DFT results

Formula & Symmetry & System & Functional & Theoretical smallest direct gap [eV] & experiment \\
\hline
trigonal Pb2SSe (11-20) & P3m1, no. 156 & 4.2 Å thick & HSE06 & 2.259 & bulk PbS0.5Se0.5 (alloy, Fm-3m): band gap = 0.33 eV (300 K) \\
rhombohedral InAlPAs (11-20) & R3m, no. 160 & 6.2 Å thick & PBEsol+D3 & 0.468 & - \\